First-principles data

| Formula | Symmetry | Case | measured | Theory | Cell volume per atom [Å³/atom] |
|---|---|---|---|---|---|
| FeTe | Cmme | - | FeTe (P63/mmc): volume 17.67 Å³/atom (diffraction) | r²SCAN | 26.7 |
| TlAgZn2As2S6 | I222 | - | - | r²SCAN | 23.0 |
| trigonal ordered K0.5Na0.5NbSe2 | #164 | - | - | r²SCAN+rVV10 | 21.3 |
| monoclinic Sc6C2O2N | #12 | - | - | GGA-PBEsol | 12.7 |
| cubic Fe7Ga12Al12 | #200 | - | - | r²SCAN | 14.0 |
| wurtzite beryllium selenide | - | - | - | r²SCAN | 17.3 |
| AgInS2 | R3m | - | AgInS2 (R-3m): volume 19.76 Å³/atom (diffraction) | r²SCAN | 21.9 |
| monoclinic neodymium vanadate | #14 | - | NdVO4 (I41/amd): volume 14.39 Å³/atom (diffraction) | r²SCAN | 13.4 |
| orthorhombic BaIn2Bi | #63 | - | - | r²SCAN+rVV10 | 33.9 |
| cubic ThRu4Sb12 | #204 | - | - | r²SCAN | 23.8 |
| orthorhombic strontium hafnate | #62 | - | - | HSE | 13.7 |
| monoclinic CsSbP2O7 | #5 | - | - | r²SCAN | 17.6 |
| RbTlCdTe3 | Cc | - | - | r²SCAN+rVV10 | 39.0 |
| orthorhombic PtSnS | #29 | - | - | r²SCAN+rVV10 | 19.3 |
| monoclinic Pr2BC2 | #12 | - | - | r²SCAN | 16.6 |
| tetragonal Ag2CdGeO4 | #82 | - | - | r²SCAN | 13.9 |
| tetragonal SrScSi | #129 | - | - | GGA-PBEsol | 26.3 |
| monoclinic AgBi8Cu7O8S8 | #6 | no spin | - | r²SCAN+rVV10 | 16.3 |
| tetragonal Y5Cu2Bi | #140 | - | - | r²SCAN | 25.9 |
| CuTaVO6 | P21/c | - | - | r²SCAN | 10.8 |
| monoclinic BaSbAs | #11 | - | - | r²SCAN+rVV10 | 32.2 |
| trigonal Na9Cr5O10 | #164 | - | - | r²SCAN | 12.8 |
| tetragonal HgAl2SiAs4 | #82 | - | - | r²SCAN+rVV10 | 23.2 |
| tetragonal SrLa2Si6ON10 | #100 | - | - | r²SCAN | 12.6 |